Relaxed structures from a DFT study of Pb on W's site in WS2 (P63/mmc)

They can include metastable forms and reference structures, such as a clean host or a free molecule. Learned potentials proposed many of the starting structures, and made any amorphous part.

A periodic cell (PbS76W37, charge -1, atomic moments summing to 0.9 μB), relaxed in r2SCAN+rVV10:
114
Lattice="-11.0967 -8.2372 0 -12.6819 5.4914 0 -6.341 0 -12.4942" pbc="T T T"
S -15.709 -7.437 -10.951
S -17.443 -4.271 -10.978
S -9.614 -1.897 -10.952
S -19.051 -1.708 -10.951
S -15.853 -1.718 -10.951
S -8.138 0.765 -10.96
S -11.181 0.883 -10.954
S -15.796 3.622 -10.952
S -23.753 -4.574 -10.934
S -20.577 -4.588 -10.904
S -14.298 -4.577 -10.914
S -25.316 -1.856 -10.947
S -22.185 -1.83 -10.936
S -12.726 -1.844 -10.936
S -23.822 0.889 -10.937
S -20.645 0.948 -10.934
S -14.27 0.934 -10.944
S -17.452 0.969 -10.936
S -19.045 3.679 -10.907
W -14.172 -6.425 -9.369
Pb -17.46 -6.34 -9.367
W -25.337 -3.677 -9.37
W -22.176 -3.657 -9.37
W -12.715 -3.674 -9.37
W -19.049 -3.485 -9.37
W -15.821 -3.503 -9.37
W -8.056 -1.025 -9.37
W -23.771 -0.938 -9.37
W -20.63 -0.866 -9.37
W -14.281 -0.871 -9.37
W -11.158 -0.94 -9.37
W -17.452 -0.838 -9.37
W -22.261 1.809 -9.37
W -15.834 1.836 -9.37
W -12.701 1.83 -9.37
W -9.65 1.775 -9.37
W -19.049 1.858 -9.37
W -17.359 4.487 -9.37
S -15.707 -7.438 -7.786
S -20.577 -4.587 -7.836
S -14.298 -4.577 -7.825
S -11.139 -4.603 -7.803
S -17.443 -4.27 -7.76
S -25.316 -1.856 -7.792
S -9.615 -1.897 -7.788
S -22.185 -1.83 -7.804
S -12.727 -1.844 -7.804
S -19.052 -1.708 -7.789
S -15.853 -1.717 -7.789
S -8.139 0.764 -7.778
S -20.645 0.948 -7.806
S -14.27 0.933 -7.796
S -11.181 0.882 -7.786
S -17.453 0.969 -7.804
S -15.795 3.621 -7.788
S -19.045 3.679 -7.832
S -12.656 3.663 -7.806
S -17.436 -6.405 -4.697
S -14.26 -6.406 -4.686
S -11.094 -6.406 -4.675
S -22.192 -3.658 -4.682
S -19.025 -3.657 -4.688
S -15.847 -3.659 -4.688
S -12.678 -3.662 -4.682
S -9.513 -3.664 -4.68
S -20.61 -0.915 -4.68
S -17.437 -0.915 -4.685
S -14.264 -0.915 -4.684
S -11.096 -0.916 -4.684
S -7.927 -0.919 -4.689
S -4.753 -0.918 -4.69
S -19.024 1.829 -4.686
S -15.851 1.83 -4.684
S -12.681 1.833 -4.683
S -9.514 1.833 -4.689
S -14.264 4.578 -4.682
W -12.681 -7.322 -3.117
W -20.606 -4.576 -3.124
W -17.436 -4.575 -3.131
W -14.265 -4.576 -3.124
W -11.096 -4.575 -3.114
W -7.925 -4.576 -3.12
W -22.192 -1.831 -3.114
W -19.022 -1.83 -3.122
W -15.851 -1.83 -3.124
W -12.681 -1.83 -3.122
W -9.51 -1.83 -3.123
W -6.339 -1.831 -3.126
W -17.437 0.915 -3.124
W -14.266 0.916 -3.123
W -11.096 0.916 -3.124
W -7.925 0.915 -3.133
W -4.754 0.916 -3.131
W -15.851 3.661 -3.124
W -12.68 3.662 -3.12
S -14.271 -6.407 -1.562
S -11.097 -6.406 -1.55
S -22.19 -3.664 -1.557
S -19.019 -3.662 -1.564
S -15.852 -3.662 -1.564
S -12.684 -3.659 -1.558
S -9.508 -3.657 -1.557
S -6.339 -3.659 -1.561
S -20.604 -0.914 -1.556
S -17.435 -0.915 -1.562
S -14.267 -0.915 -1.562
S -11.095 -0.914 -1.561
S -7.923 -0.912 -1.567
S -4.755 -0.913 -1.566
S -15.852 1.83 -1.563
S -12.68 1.83 -1.56
S -9.507 1.829 -1.566
S -6.34 1.831 -1.572
S -14.267 4.573 -1.558

A periodic cell (PbS76W37, charge +1, atomic moments summing to 0.8 μB), relaxed in r2SCAN+rVV10:
114
Lattice="-11.0967 -8.2372 0 -12.6819 5.4914 0 -6.341 0 -12.4942" pbc="T T T"
S -15.65 -7.449 -10.978
S -17.44 -4.336 -10.977
S -25.286 -1.867 -10.953
S -9.591 -1.891 -10.957
S -19.039 -1.744 -10.953
S -15.847 -1.747 -10.957
S -8.13 0.789 -10.974
S -11.172 0.88 -10.955
S -15.788 3.608 -10.957
S -23.751 -4.587 -10.939
S -20.594 -4.585 -10.916
S -14.29 -4.593 -10.913
S -12.71 -1.854 -10.94
S -22.176 -1.833 -10.94
S -23.799 0.893 -10.941
S -20.624 0.933 -10.939
S -17.45 0.945 -10.939
S -14.269 0.914 -10.941
S -19.031 3.681 -10.911
W -14.134 -6.454 -9.371
Pb -17.436 -6.402 -9.375
W -25.328 -3.687 -9.371
W -22.179 -3.662 -9.371
W -12.694 -3.677 -9.371
W -19.06 -3.524 -9.371
W -15.829 -3.521 -9.371
W -8.046 -1.016 -9.371
W -23.753 -0.932 -9.371
W -20.616 -0.884 -9.371
W -17.441 -0.871 -9.371
W -14.272 -0.9 -9.371
W -11.142 -0.942 -9.371
W -22.229 1.807 -9.371
W -19.038 1.842 -9.371
W -15.842 1.821 -9.371
W -12.697 1.821 -9.371
W -9.646 1.792 -9.372
W -17.335 4.476 -9.371
S -15.652 -7.448 -7.766
S -20.594 -4.586 -7.827
S -14.29 -4.592 -7.829
S -11.117 -4.598 -7.802
S -17.44 -4.338 -7.766
S -25.286 -1.867 -7.789
S -12.71 -1.854 -7.803
S -9.591 -1.891 -7.786
S -22.176 -1.833 -7.803
S -19.039 -1.744 -7.789
S -15.847 -1.747 -7.785
S -8.128 0.79 -7.771
S -20.624 0.933 -7.803
S -17.45 0.945 -7.803
S -14.269 0.914 -7.802
S -11.172 0.88 -7.787
S -15.788 3.608 -7.785
S -19.031 3.682 -7.831
S -12.654 3.651 -7.803
S -17.436 -6.406 -4.694
S -14.261 -6.406 -4.685
S -11.094 -6.405 -4.677
S -22.192 -3.658 -4.682
S -19.024 -3.658 -4.687
S -15.848 -3.658 -4.687
S -12.679 -3.661 -4.682
S -9.513 -3.662 -4.681
S -20.61 -0.914 -4.681
S -17.437 -0.914 -4.685
S -14.265 -0.914 -4.684
S -11.096 -0.915 -4.683
S -7.927 -0.918 -4.687
S -4.754 -0.918 -4.687
S -19.024 1.831 -4.685
S -15.851 1.83 -4.684
S -12.681 1.832 -4.683
S -9.514 1.832 -4.687
S -14.265 4.579 -4.682
W -12.681 -7.321 -3.119
W -20.607 -4.575 -3.125
W -17.436 -4.575 -3.13
W -14.266 -4.575 -3.124
W -11.096 -4.575 -3.117
W -7.926 -4.575 -3.122
W -22.191 -1.83 -3.118
W -19.022 -1.83 -3.124
W -15.851 -1.83 -3.125
W -12.681 -1.83 -3.123
W -9.511 -1.83 -3.123
W -6.34 -1.83 -3.125
W -17.437 0.916 -3.124
W -14.266 0.916 -3.123
W -11.096 0.916 -3.124
W -7.925 0.916 -3.13
W -4.754 0.916 -3.13
W -15.851 3.661 -3.124
W -12.68 3.662 -3.123
S -14.271 -6.406 -1.564
S -11.096 -6.406 -1.554
S -22.19 -3.664 -1.561
S -19.02 -3.661 -1.566
S -15.853 -3.661 -1.566
S -12.684 -3.659 -1.561
S -9.509 -3.658 -1.56
S -6.34 -3.66 -1.563
S -20.604 -0.914 -1.561
S -17.436 -0.914 -1.564
S -14.268 -0.914 -1.564
S -11.096 -0.914 -1.563
S -7.924 -0.912 -1.566
S -4.755 -0.913 -1.567
S -15.852 1.831 -1.564
S -12.681 1.832 -1.562
S -9.508 1.83 -1.567
S -6.34 1.831 -1.572
S -14.267 4.574 -1.562

A periodic cell (PbS36W17, charge +2), relaxed in HSE06:
54
Lattice="9.5115 0 0 4.7557 8.2372 0 0 0 12.4942" pbc="T T T"
S 1.774 0.766 1.525
S 4.76 0.884 1.529
S 9.478 3.901 1.526
S 7.961 6.43 1.487
S 11.072 6.432 1.525
S 7.777 0.826 1.556
S 3.141 3.64 1.603
S 6.353 3.654 1.594
S 4.757 6.415 1.588
W 3.277 1.77 3.133
W 6.233 1.798 3.123
Pb 9.571 1.867 3.119
W 4.75 4.574 3.126
W 7.869 4.731 3.131
W 11.103 4.705 3.118
W 6.442 7.194 3.122
W 12.605 7.237 3.13
W 9.499 7.317 3.126
S 3.136 3.647 4.648
S 1.768 0.769 4.724
S 7.781 0.829 4.693
S 4.762 0.885 4.726
S 6.352 3.656 4.662
S 9.48 3.899 4.721
S 4.756 6.417 4.662
S 11.071 6.429 4.726
S 7.961 6.428 4.766
S 3.17 1.829 7.824
S 6.338 1.83 7.825
S 9.511 1.832 7.824
S 4.752 4.574 7.824
S 7.924 4.575 7.826
S 11.096 4.574 7.822
S 6.34 7.321 7.827
S 9.512 7.326 7.827
S 12.681 7.322 7.824
W 1.591 0.919 9.367
W 4.757 0.923 9.369
W 7.934 0.922 9.368
W 3.175 3.666 9.368
W 6.344 3.664 9.368
W 9.516 3.668 9.368
W 4.758 6.411 9.367
W 7.934 6.414 9.368
W 11.102 6.408 9.366
S 3.169 1.831 10.915
S 6.339 1.831 10.912
S 9.512 1.83 10.913
S 4.751 4.575 10.912
S 7.925 4.576 10.908
S 11.096 4.577 10.912
S 6.338 7.322 10.911
S 9.515 7.321 10.909
S 12.679 7.32 10.911

A periodic cell (PbS36W17, charge +1, net moment 1 μB), relaxed in HSE06:
54
Lattice="9.5115 0 0 4.7557 8.2372 0 0 0 12.4942" pbc="T T T"
S 1.765 0.777 1.525
S 7.768 0.821 1.54
S 4.755 0.893 1.528
S 9.483 3.89 1.526
S 7.966 6.432 1.488
S 11.072 6.424 1.523
S 3.16 3.657 1.595
S 6.356 3.654 1.586
S 4.756 6.425 1.583
W 3.269 1.791 3.12
W 6.238 1.799 3.12
Pb 9.553 1.86 3.117
W 4.768 4.587 3.12
W 7.875 4.726 3.12
W 11.111 4.689 3.119
W 6.442 7.202 3.119
W 12.602 7.243 3.119
W 9.504 7.32 3.12
S 3.16 3.657 4.645
S 1.763 0.778 4.713
S 7.77 0.821 4.698
S 4.756 0.891 4.713
S 6.356 3.653 4.654
S 9.484 3.888 4.713
S 4.756 6.425 4.657
S 11.073 6.423 4.715
S 7.966 6.432 4.751
S 3.17 1.83 7.821
S 6.34 1.83 7.821
S 9.511 1.83 7.819
S 4.754 4.575 7.82
S 7.924 4.575 7.822
S 11.096 4.575 7.82
S 6.339 7.322 7.823
S 9.511 7.324 7.823
S 12.681 7.322 7.82
W 1.589 0.92 9.369
W 4.76 0.921 9.368
W 7.931 0.92 9.368
W 3.174 3.665 9.368
W 6.344 3.665 9.368
W 9.516 3.665 9.367
W 4.759 6.41 9.367
W 7.93 6.411 9.368
W 11.102 6.41 9.367
S 3.169 1.831 10.916
S 6.34 1.83 10.915
S 9.511 1.83 10.916
S 4.754 4.575 10.915
S 7.925 4.575 10.913
S 11.096 4.576 10.914
S 6.339 7.321 10.914
S 9.512 7.322 10.912
S 12.681 7.321 10.914

A periodic cell (PbS36W17), relaxed in HSE06:
54
Lattice="9.5115 0 0 4.7557 8.2372 0 0 0 12.4942" pbc="T T T"
S 1.751 0.774 1.525
S 7.759 0.813 1.543
S 4.741 0.904 1.542
S 9.477 3.873 1.528
S 7.971 6.43 1.508
S 11.07 6.405 1.533
S 3.187 3.675 1.583
S 6.357 3.656 1.583
S 4.757 6.434 1.585
W 3.241 1.835 3.119
W 6.237 1.81 3.12
Pb 9.569 1.868 3.117
W 4.777 4.595 3.12
W 11.132 4.647 3.119
W 7.891 4.709 3.12
W 6.446 7.221 3.119
W 12.597 7.237 3.119
W 9.505 7.316 3.119
S 1.75 0.774 4.712
S 7.761 0.813 4.694
S 4.741 0.903 4.697
S 3.187 3.674 4.656
S 6.357 3.655 4.656
S 9.478 3.872 4.711
S 4.757 6.434 4.654
S 7.971 6.43 4.731
S 11.071 6.404 4.706
S 3.169 1.83 7.821
S 6.34 1.829 7.82
S 9.51 1.829 7.819
S 4.755 4.575 7.82
S 7.924 4.575 7.821
S 11.096 4.575 7.82
S 6.339 7.321 7.822
S 9.511 7.323 7.822
S 12.68 7.322 7.82
W 1.589 0.919 9.369
W 4.76 0.921 9.368
W 7.93 0.919 9.368
W 3.174 3.665 9.368
W 6.344 3.664 9.368
W 9.515 3.665 9.367
W 4.759 6.41 9.368
W 7.93 6.411 9.368
W 11.102 6.41 9.368
S 3.169 1.831 10.916
S 6.34 1.829 10.916
S 9.51 1.83 10.917
S 4.754 4.575 10.916
S 7.924 4.575 10.914
S 11.096 4.575 10.915
S 6.339 7.321 10.915
S 9.512 7.322 10.914
S 12.681 7.321 10.916

A periodic cell (PbS36W17, charge -2), relaxed in HSE06:
54
Lattice="9.5115 0 0 4.7557 8.2372 0 0 0 12.4942" pbc="T T T"
S 1.766 0.774 1.524
S 4.785 0.888 1.522
S 9.494 3.862 1.529
S 11.105 6.424 1.53
S 7.832 0.846 1.578
S 3.164 3.64 1.599
S 6.352 3.662 1.597
S 4.777 6.382 1.596
S 7.969 6.419 1.561
W 3.286 1.779 3.13
W 6.252 1.802 3.129
Pb 9.619 1.866 3.134
W 4.757 4.554 3.129
W 7.909 4.655 3.128
W 11.124 4.669 3.128
W 6.409 7.236 3.13
W 12.64 7.232 3.13
W 9.539 7.322 3.129
S 1.771 0.77 4.739
S 7.83 0.842 4.684
S 4.785 0.886 4.736
S 3.163 3.641 4.659
S 6.353 3.662 4.659
S 9.494 3.862 4.73
S 4.776 6.381 4.665
S 7.969 6.418 4.697
S 11.105 6.423 4.728
S 3.169 1.829 7.824
S 6.34 1.829 7.825
S 9.51 1.831 7.824
S 4.754 4.575 7.823
S 7.923 4.575 7.825
S 11.095 4.576 7.824
S 6.338 7.32 7.825
S 9.51 7.322 7.825
S 12.68 7.323 7.823
W 1.588 0.918 9.374
W 4.759 0.919 9.375
W 7.929 0.919 9.374
W 3.173 3.664 9.374
W 6.343 3.664 9.375
W 9.514 3.666 9.375
W 4.757 6.41 9.374
W 7.928 6.41 9.375
W 11.1 6.411 9.374
S 3.168 1.83 10.925
S 6.34 1.829 10.926
S 9.51 1.83 10.925
S 4.753 4.575 10.926
S 7.923 4.575 10.924
S 11.095 4.577 10.924
S 6.338 7.321 10.924
S 9.511 7.321 10.924
S 12.68 7.323 10.925

A periodic cell (PbS36W17, charge -3, net moment 1 μB), relaxed in HSE06:
54
Lattice="9.5115 0 0 4.7557 8.2372 0 0 0 12.4942" pbc="T T T"
S 1.791 0.779 1.486
S 7.756 0.799 1.487
S 4.78 0.887 1.518
S 9.514 3.891 1.484
S 11.099 6.424 1.526
S 3.161 3.639 1.591
S 6.354 3.658 1.587
S 4.774 6.39 1.59
S 7.96 6.414 1.557
W 3.278 1.775 3.12
W 6.254 1.799 3.117
Pb 9.542 1.833 3.106
W 4.752 4.554 3.119
W 7.92 4.643 3.117
W 11.114 4.667 3.118
W 12.633 7.237 3.121
W 6.406 7.254 3.121
W 9.535 7.322 3.12
S 3.159 3.64 4.648
S 6.356 3.658 4.647
S 1.787 0.781 4.748
S 7.765 0.801 4.743
S 4.783 0.887 4.721
S 9.513 3.878 4.745
S 4.773 6.389 4.652
S 7.96 6.412 4.682
S 11.099 6.42 4.713
S 3.172 1.83 7.82
S 6.341 1.829 7.819
S 9.511 1.833 7.818
S 4.756 4.578 7.816
S 7.925 4.576 7.821
S 11.097 4.577 7.82
S 6.338 7.321 7.821
S 9.511 7.324 7.82
S 12.682 7.325 7.817
W 1.589 0.92 9.37
W 4.761 0.921 9.373
W 7.931 0.92 9.371
W 3.176 3.665 9.371
W 6.343 3.663 9.37
W 9.516 3.666 9.373
W 4.757 6.411 9.372
W 7.929 6.411 9.371
W 11.102 6.412 9.37
S 3.17 1.831 10.924
S 6.343 1.829 10.926
S 9.513 1.831 10.924
S 4.757 4.576 10.925
S 7.922 4.576 10.921
S 11.098 4.579 10.922
S 6.339 7.323 10.921
S 9.512 7.322 10.923
S 12.681 7.324 10.923

A periodic cell (PbS36W17, charge -4), relaxed in HSE06:
54
Lattice="9.5115 0 0 4.7557 8.2372 0 0 0 12.4942" pbc="T T T"
S 7.694 0.782 1.432
S 1.795 0.802 1.48
S 4.767 0.901 1.521
S 9.519 3.912 1.48
S 11.09 6.436 1.531
S 3.152 3.654 1.59
S 6.352 3.668 1.593
S 4.765 6.412 1.597
S 7.949 6.425 1.558
W 3.267 1.787 3.121
W 6.249 1.805 3.116
Pb 9.476 1.812 3.121
W 4.743 4.566 3.12
W 7.926 4.653 3.117
W 11.102 4.678 3.118
W 6.402 7.281 3.121
W 9.524 7.335 3.119
W 12.619 7.259 3.123
S 3.152 3.653 4.649
S 6.355 3.667 4.641
S 4.765 6.409 4.647
S 4.774 0.899 4.717
S 7.949 6.425 4.68
S 11.089 6.429 4.708
S 1.803 0.797 4.763
S 7.696 0.78 4.806
S 9.518 3.907 4.757
S 3.17 1.83 7.813
S 6.342 1.83 7.811
S 9.507 1.833 7.813
S 4.758 4.581 7.809
S 7.926 4.578 7.819
S 11.098 4.574 7.815
S 6.337 7.316 7.815
S 9.517 7.328 7.819
S 12.686 7.328 7.811
W 1.587 0.918 9.366
W 4.761 0.933 9.371
W 7.928 0.916 9.368
W 3.176 3.662 9.368
W 6.343 3.659 9.363
W 9.516 3.663 9.37
W 4.755 6.413 9.372
W 7.931 6.414 9.368
W 11.114 6.408 9.365
S 3.167 1.831 10.924
S 6.348 1.831 10.925
S 9.511 1.826 10.923
S 4.762 4.576 10.927
S 7.919 4.577 10.917
S 11.099 4.576 10.92
S 6.34 7.322 10.919
S 9.518 7.326 10.917
S 12.684 7.323 10.925

A periodic cell (PbS36W17, net moment 2 μB), relaxed in HSE06:
54
Lattice="9.5115 0 0 4.7557 8.2372 0 0 0 12.4942" pbc="T T T"
S 1.76 0.802 1.53
S 7.774 0.827 1.543
S 4.768 0.889 1.513
S 9.501 3.878 1.527
S 7.956 6.43 1.52
S 11.078 6.437 1.515
S 3.145 3.648 1.6
S 6.348 3.663 1.589
S 4.759 6.408 1.587
W 3.286 1.775 3.12
W 6.233 1.8 3.12
Pb 9.538 1.853 3.118
W 4.748 4.571 3.12
W 7.89 4.69 3.119
W 11.107 4.706 3.119
W 6.413 7.234 3.12
W 12.608 7.242 3.12
W 9.518 7.329 3.12
S 3.145 3.648 4.64
S 6.348 3.663 4.649
S 1.759 0.801 4.709
S 7.776 0.827 4.696
S 4.769 0.887 4.727
S 9.501 3.876 4.711
S 4.759 6.407 4.653
S 7.956 6.429 4.719
S 11.079 6.436 4.724
S 3.17 1.83 7.82
S 6.341 1.83 7.82
S 9.511 1.83 7.819
S 4.754 4.575 7.819
S 7.925 4.575 7.821
S 11.096 4.575 7.82
S 6.34 7.321 7.821
S 9.511 7.323 7.822
S 12.682 7.322 7.82
W 1.59 0.92 9.368
W 4.76 0.92 9.368
W 7.931 0.92 9.368
W 3.175 3.665 9.368
W 6.344 3.665 9.368
W 9.516 3.665 9.367
W 4.76 6.41 9.367
W 7.93 6.411 9.368
W 11.102 6.411 9.367
S 3.17 1.83 10.916
S 6.341 1.83 10.916
S 9.511 1.831 10.916
S 4.754 4.575 10.916
S 7.925 4.575 10.914
S 11.097 4.576 10.915
S 6.339 7.321 10.915
S 9.512 7.321 10.913
S 12.682 7.322 10.915

A periodic cell (PbS36W17, charge -2, net moment 2 μB), relaxed in HSE06:
54
Lattice="9.5115 0 0 4.7557 8.2372 0 0 0 12.4942" pbc="T T T"
S 1.782 0.78 1.485
S 7.727 0.8 1.49
S 4.753 0.905 1.539
S 9.494 3.898 1.488
S 7.958 6.426 1.539
S 11.081 6.415 1.539
S 3.169 3.664 1.586
S 6.353 3.664 1.589
S 4.761 6.423 1.592
W 3.244 1.815 3.12
W 6.248 1.811 3.119
Pb 9.54 1.85 3.118
W 4.758 4.58 3.12
W 7.91 4.674 3.119
W 11.115 4.65 3.119
W 6.422 7.258 3.12
W 9.512 7.323 3.12
W 12.611 7.254 3.12
S 6.353 3.663 4.649
S 4.762 6.422 4.649
S 7.729 0.799 4.749
S 4.754 0.903 4.701
S 3.169 3.664 4.653
S 7.959 6.425 4.7
S 11.081 6.414 4.7
S 1.782 0.779 4.754
S 9.494 3.895 4.751
S 3.171 1.831 7.819
S 6.341 1.83 7.818
S 9.511 1.831 7.817
S 4.755 4.577 7.817
S 7.925 4.576 7.819
S 11.097 4.576 7.818
S 6.339 7.321 7.819
S 9.511 7.323 7.819
S 12.682 7.323 7.817
W 1.589 0.919 9.368
W 4.76 0.921 9.369
W 7.931 0.92 9.368
W 3.175 3.665 9.368
W 6.344 3.664 9.367
W 9.516 3.665 9.368
W 4.759 6.41 9.368
W 7.929 6.41 9.368
W 11.102 6.41 9.367
S 3.17 1.83 10.918
S 6.342 1.829 10.919
S 9.511 1.83 10.919
S 4.756 4.576 10.919
S 7.924 4.575 10.916
S 11.097 4.576 10.917
S 6.34 7.321 10.917
S 9.512 7.321 10.917
S 12.681 7.322 10.918

A periodic cell (PbS36W17, charge -2), relaxed in HSE06 with forces of up to 0.12 eV/Å left:
54
Lattice="9.5115 0 0 4.7557 8.2372 0 0 0 12.4942" pbc="T T T"
S 1.738 0.802 1.526
S 4.768 0.9 1.513
S 9.492 3.861 1.522
S 7.952 6.426 1.55
S 11.087 6.432 1.52
S 7.801 0.842 1.551
S 3.151 3.652 1.589
S 6.337 3.673 1.584
S 4.762 6.395 1.584
W 3.268 1.79 3.12
W 6.239 1.815 3.119
Pb 9.556 1.864 3.121
W 4.743 4.567 3.12
W 7.896 4.661 3.118
W 11.107 4.679 3.119
W 12.623 7.242 3.12
W 6.394 7.251 3.121
W 9.523 7.333 3.119
S 3.151 3.653 4.65
S 1.74 0.799 4.715
S 7.802 0.84 4.689
S 4.769 0.899 4.726
S 6.338 3.673 4.653
S 9.492 3.86 4.717
S 4.762 6.394 4.657
S 7.952 6.426 4.689
S 11.087 6.431 4.719
S 3.171 1.83 7.818
S 6.341 1.829 7.818
S 9.511 1.831 7.816
S 4.755 4.575 7.815
S 7.925 4.575 7.818
S 11.096 4.576 7.817
S 6.339 7.321 7.819
S 9.511 7.323 7.819
S 12.682 7.323 7.816
W 1.589 0.918 9.367
W 4.76 0.919 9.368
W 7.93 0.919 9.367
W 3.174 3.664 9.368
W 6.343 3.664 9.368
W 9.515 3.665 9.368
W 4.758 6.409 9.367
W 7.929 6.41 9.368
W 11.101 6.411 9.367
S 3.169 1.83 10.918
S 6.342 1.829 10.919
S 9.511 1.83 10.918
S 4.755 4.576 10.92
S 7.924 4.576 10.916
S 11.097 4.577 10.917
S 6.339 7.322 10.917
S 9.512 7.322 10.917
S 12.682 7.323 10.917

A periodic cell (PbS36W17, charge -1, net moment 3 μB), relaxed in HSE06:
54
Lattice="9.5115 0 0 4.7557 8.2372 0 0 0 12.4942" pbc="T T T"
S 1.788 0.787 1.49
S 7.725 0.801 1.494
S 4.76 0.891 1.525
S 9.501 3.91 1.49
S 7.946 6.425 1.533
S 11.074 6.433 1.528
S 3.138 3.647 1.6
S 6.347 3.66 1.593
S 4.754 6.412 1.591
W 3.262 1.773 3.121
W 6.239 1.797 3.12
Pb 9.516 1.839 3.127
W 4.743 4.57 3.12
W 7.898 4.676 3.12
W 11.091 4.689 3.12
W 6.404 7.249 3.12
W 9.512 7.329 3.12
W 12.607 7.252 3.121
S 3.139 3.647 4.64
S 6.347 3.66 4.647
S 4.754 6.411 4.65
S 7.722 0.798 4.75
S 4.761 0.889 4.716
S 7.946 6.425 4.707
S 11.074 6.431 4.712
S 1.792 0.784 4.753
S 9.5 3.914 4.753
S 3.171 1.831 7.82
S 6.341 1.831 7.82
S 9.512 1.831 7.818
S 4.755 4.577 7.818
S 7.925 4.576 7.82
S 11.097 4.577 7.819
S 6.34 7.322 7.82
S 9.511 7.324 7.821
S 12.683 7.323 7.819
W 1.59 0.92 9.368
W 4.761 0.921 9.368
W 7.932 0.921 9.367
W 3.176 3.666 9.368
W 6.344 3.666 9.367
W 9.516 3.666 9.367
W 4.76 6.41 9.368
W 7.93 6.411 9.367
W 11.103 6.411 9.367
S 3.171 1.831 10.916
S 6.342 1.831 10.916
S 9.512 1.831 10.917
S 4.756 4.576 10.917
S 7.925 4.576 10.914
S 11.098 4.577 10.915
S 6.34 7.322 10.915
S 9.512 7.321 10.914
S 12.683 7.322 10.915

A periodic cell (PbS36W17, charge -1, net moment 1 μB), relaxed in HSE06:
54
Lattice="9.5115 0 0 4.7557 8.2372 0 0 0 12.4942" pbc="T T T"
S 1.736 0.806 1.532
S 7.761 0.82 1.542
S 4.748 0.897 1.531
S 9.491 3.851 1.532
S 7.952 6.424 1.527
S 11.071 6.416 1.531
S 3.167 3.664 1.586
S 6.343 3.664 1.584
S 4.755 6.416 1.587
W 3.25 1.814 3.121
W 6.232 1.811 3.121
Pb 9.532 1.85 3.124
W 4.753 4.579 3.12
W 7.892 4.68 3.12
W 11.117 4.658 3.12
W 6.417 7.243 3.121
W 12.602 7.24 3.12
W 9.502 7.319 3.12
S 1.738 0.803 4.711
S 7.76 0.818 4.701
S 4.748 0.896 4.71
S 3.167 3.664 4.655
S 6.343 3.664 4.656
S 9.491 3.852 4.711
S 4.755 6.415 4.655
S 7.953 6.424 4.714
S 11.071 6.415 4.709
S 3.171 1.831 7.819
S 6.341 1.831 7.819
S 9.512 1.831 7.817
S 4.755 4.576 7.818
S 7.925 4.576 7.82
S 11.097 4.576 7.819
S 6.34 7.322 7.821
S 9.512 7.324 7.821
S 12.682 7.323 7.818
W 1.589 0.92 9.368
W 4.76 0.921 9.368
W 7.931 0.92 9.367
W 3.175 3.665 9.368
W 6.344 3.665 9.368
W 9.516 3.665 9.367
W 4.759 6.41 9.367
W 7.93 6.411 9.368
W 11.102 6.411 9.367
S 3.17 1.831 10.917
S 6.342 1.83 10.917
S 9.512 1.831 10.918
S 4.755 4.576 10.918
S 7.925 4.576 10.915
S 11.097 4.577 10.915
S 6.34 7.322 10.915
S 9.513 7.322 10.915
S 12.682 7.323 10.916

A periodic cell (PbS36W17, charge +2), relaxed in DD-RSH-CAM:
54
Lattice="9.5115 0 0 4.7557 8.2372 0 0 0 12.4942" pbc="T T T"
S 1.775 0.764 1.518
S 7.777 0.825 1.55
S 4.76 0.887 1.53
S 9.477 3.903 1.52
S 7.961 6.43 1.487
S 11.075 6.43 1.526
S 3.144 3.642 1.597
S 6.352 3.655 1.588
S 4.758 6.414 1.582
W 3.271 1.774 3.134
W 6.238 1.802 3.123
Pb 9.571 1.868 3.119
W 4.751 4.574 3.126
W 7.868 4.728 3.131
W 11.103 4.698 3.118
W 6.439 7.195 3.122
W 12.61 7.239 3.13
W 9.499 7.317 3.126
S 1.768 0.768 4.731
S 7.78 0.828 4.7
S 4.762 0.889 4.724
S 3.139 3.65 4.654
S 6.351 3.657 4.668
S 9.479 3.9 4.728
S 4.757 6.415 4.668
S 11.073 6.428 4.725
S 7.961 6.428 4.766
S 3.169 1.829 7.822
S 6.337 1.829 7.823
S 9.51 1.831 7.822
S 4.751 4.573 7.822
S 7.924 4.575 7.824
S 11.096 4.574 7.82
S 6.339 7.321 7.826
S 9.511 7.326 7.825
S 12.681 7.321 7.822
W 1.591 0.918 9.367
W 4.757 0.923 9.369
W 7.934 0.922 9.368
W 3.176 3.666 9.368
W 6.344 3.664 9.368
W 9.515 3.668 9.368
W 4.757 6.411 9.367
W 7.934 6.414 9.368
W 11.102 6.407 9.366
S 3.168 1.831 10.916
S 6.339 1.83 10.914
S 9.512 1.83 10.915
S 4.75 4.574 10.914
S 7.924 4.576 10.91
S 11.096 4.576 10.914
S 6.338 7.321 10.912
S 9.515 7.321 10.911
S 12.678 7.319 10.912

A periodic cell (PbS36W17, charge +1, net moment 1 μB), relaxed in DD-RSH-CAM:
54
Lattice="9.5115 0 0 4.7557 8.2372 0 0 0 12.4942" pbc="T T T"
S 1.767 0.775 1.518
S 7.767 0.821 1.533
S 4.756 0.895 1.527
S 9.482 3.893 1.519
S 7.965 6.433 1.488
S 11.074 6.425 1.523
S 3.16 3.658 1.591
S 6.355 3.655 1.58
S 4.756 6.423 1.577
W 3.267 1.791 3.12
W 6.242 1.802 3.12
Pb 9.554 1.861 3.117
W 4.767 4.587 3.12
W 7.875 4.723 3.12
W 11.111 4.687 3.119
W 6.439 7.203 3.119
W 12.607 7.244 3.12
W 9.505 7.321 3.12
S 3.16 3.657 4.649
S 1.765 0.776 4.72
S 7.77 0.821 4.705
S 4.757 0.893 4.713
S 6.355 3.655 4.66
S 9.483 3.891 4.719
S 4.757 6.423 4.662
S 11.075 6.423 4.716
S 7.966 6.432 4.751
S 3.17 1.829 7.819
S 6.339 1.829 7.819
S 9.511 1.829 7.817
S 4.754 4.574 7.817
S 7.924 4.574 7.82
S 11.096 4.575 7.818
S 6.339 7.321 7.821
S 9.511 7.323 7.821
S 12.68 7.321 7.818
W 1.589 0.92 9.369
W 4.76 0.921 9.368
W 7.931 0.92 9.368
W 3.174 3.665 9.368
W 6.344 3.665 9.368
W 9.516 3.665 9.367
W 4.759 6.41 9.367
W 7.93 6.411 9.368
W 11.102 6.41 9.367
S 3.169 1.831 10.918
S 6.34 1.829 10.918
S 9.51 1.83 10.919
S 4.753 4.575 10.918
S 7.924 4.575 10.915
S 11.096 4.576 10.916
S 6.338 7.32 10.916
S 9.512 7.321 10.915
S 12.68 7.321 10.917
